B1 LiH by r²SCAN -> calculated smallest valence-to-conduction band separation at the same k-point 3.64 eV
defect chalcopyrite HgIn2Te4 (I-4), geometry from r2SCAN plus rVV10 nonlocal correlation by QSGW -> calculated smallest valence-to-conduction band separation at the same k-point 1.64 eV [experiment: band gap 0.86 eV]
sillenite Bi12TiO20, r²SCAN-relaxed geometry by HSE -> calculated smallest valence-to-conduction band separation at the same k-point 3.94 eV
cubic Sr2AlNbO6 (Fm-3m) by B3LYP -> calculated smallest valence-to-conduction band separation at the same k-point 4.87 eV
orthorhombic PbFeO(BO3) (Pnma) by HSEsol -> calculated smallest valence-to-conduction band separation at the same k-point 3.47 eV
rhombohedral K3B6O10Cl (R3m), r²SCAN-relaxed geometry by QSGW with the vertex -> calculated smallest valence-to-conduction band separation at the same k-point 9.87 eV
Cs2TeI6 (Fm-3m) by BLYP -> calculated smallest valence-to-conduction band separation at the same k-point 1.65 eV
β-SeCl4 by HSE06+D3 -> calculated smallest valence-to-conduction band separation at the same k-point 3.94 eV